{"compound": "PbZnSSe", "space_group": "No. 156", "method": "HSE06@PBE", "computed smallest direct gap [eV]": 2.139}
{"compound": "ordered Zr0.5Ti0.5S2", "space_group": "No. 164", "system": "-2.4% biaxial strain in the (0001) plane", "method": "r2SCAN", "computed smallest direct gap [eV]": 0.716}
{"compound": "BiCuNF", "space_group": "No. 160", "method": "LDA", "remark": "doubtful: the gap is so narrow that the bands may be crossed or inverted", "computed smallest direct gap [eV]": 0.022}
{"compound": "HfSiC2", "space_group": "No. 160", "system": "+3.38% shear strain between [11-20] and [1-100]", "method": "r2SCAN", "computed smallest direct gap [eV]": 1.551}
{"compound": "γ-Si3N4", "system": "+2.4% biaxial strain in the (001) plane", "method": "PBE", "computed smallest direct gap [eV]": 2.872, "experimental value": "unstrained Si3N4 (c (cubic), Fd-3m): band gap 4.8 eV"}
{"compound": "cotunnite-type CaH2", "space_group": "Pnma", "method": "HSE06", "computed smallest direct gap [eV]": 4.915}
{"compound": "Pb3S2Se", "space_group": "P-3m1", "system": "-1.6% biaxial strain in the (0001) plane", "method": "HSE06", "computed smallest direct gap [eV]": 0.399}
{"compound": "B3 AlP", "system": "+0.8% biaxial strain in the (001) plane", "method": "GW (G0W0@PBE)", "computed smallest direct gap [eV]": 3.870, "experimental value": "unstrained AlP (cubic, F-43m): smallest direct gap 3.6 eV (4.2 K, at Γ point)"}
{"compound": "PbZrBa2O6", "space_group": "No. 225", "method": "PBEsol", "computed smallest direct gap [eV]": 2.387}
{"compound": "hexagonal BaCl2", "system": "-1.5% uniaxial strain along [11-20]", "method": "HSE06@PBE", "computed smallest direct gap [eV]": 5.848}
{"compound": "ordered SnS0.5Se0.25Te0.25", "space_group": "No. 6", "system": "-0.5% biaxial strain in the (100) plane", "method": "PBE0@PBE", "computed smallest direct gap [eV]": 1.841}
{"compound": "perovskite SnBaO3", "method": "HSE06@PBE", "computed smallest direct gap [eV]": 3.369, "experimental value": "smallest direct gap 3.1 eV (cubic perovskite, single crystal, optical transmission)"}
{"compound": "ScN", "space_group": "P63mc", "system": "on the lattice of GaN", "method": "HSE06", "computed smallest direct gap [eV]": 4.376, "experimental value": "unstrained ScN (rock-salt, Fm-3m): smallest direct gap 2.1 eV"}
{"compound": "LiAgSO4", "space_group": "No. 173", "method": "r2SCAN", "computed smallest direct gap [eV]": 3.261}
{"compound": "Na3V6N11", "space_group": "P4bm", "system": "at 2.5 GPa", "method": "r²SCAN+rVV10", "computed smallest direct gap [eV]": 1.398}
{"compound": "rutile MgF2", "space_group": "P42/mnm", "system": "-1.5% uniaxial strain along [100]", "method": "WC", "computed smallest direct gap [eV]": 6.756, "experimental value": "unstrained MgF2 (P42/mnm): band gap 12.2 eV"}
{"compound": "InNbO4", "space_group": "P2/c", "system": "+3.6% shear strain between [001] and [010]", "method": "HSE06@PBE", "computed smallest direct gap [eV]": 5.162}
{"compound": "SnPbSr2O6", "space_group": "No. 87", "system": "at 6 GPa", "method": "HSE06@PBE", "computed smallest direct gap [eV]": 2.254}
{"compound": "ordered Hf0.5Zr0.5O2", "space_group": "No. 65", "method": "LAK", "computed smallest direct gap [eV]": 4.241}
{"compound": "Cr4S3Se3", "space_group": "R3", "system": "+1.6% uniaxial strain along [0001], other dimensions held", "method": "PBEsol", "computed smallest direct gap [eV]": 0.180}
{"compound": "In2GaAlO6", "space_group": "R3", "method": "HSE03", "computed smallest direct gap [eV]": 3.764}
{"compound": "ordered Sn0.5Si0.5O2", "space_group": "No. 5", "system": "-3% uniaxial strain along [001], other dimensions held", "method": "HSE06@PBE", "computed smallest direct gap [eV]": 4.690}
{"compound": "MoSTe", "space_group": "No. 160", "system": "-0.8% biaxial strain in the (0001) plane", "method": "HSE06@PBE", "computed smallest direct gap [eV]": 1.894}
{"compound": "Pb3SiS8", "space_group": "No. 166", "method": "r2SCAN", "remark": "doubtful: the gap is so narrow that the bands may be crossed or inverted", "computed smallest direct gap [eV]": 0.260}